DFT results

With PET-OMat-S (machine-learned potential), we obtain for AgCrS2 [R3m] a volume of 18.5 Å³ per atom. In the lab, AgCrS2 (R3m) shows a volume of 17.93 Å³/atom (4 K, diffraction).
Calculations on niobium phosphide (NbP) [P6̄m2, no. 187] ((0001) plane strained biaxially by -1.5%) with GGA-PBEsol yield a volume of 15.3 Å³ per atom.
Calculations on HgS [P3121] with GGA-PBE yield a volume of 21.0 Å³ per atom. In the lab, HgS (P3121) shows a volume of 23.55 Å³/atom (diffraction).
With GGA-PBE, we obtain for NiPdPtCr [Cmmm, no. 65] a volume of 13.8 Å³ per atom.
Calculations on MoSSe [P3̄m1, no. 164] with PBE+D3(BJ) yield a volume of 18.4 Å³ per atom.
With GGA-PBE, we obtain for ZrHf₂SiO₈ [P2, no. 3] a volume of 12.8 Å³ per atom.
With PBEsol+D3(BJ), we obtain for PbBaO₂ [P4/mmm, no. 123] a volume of 18.6 Å³ per atom.
With r²SCAN, we obtain for CoPt2NiSi4 [Pm] a volume of 13.4 Å³ per atom.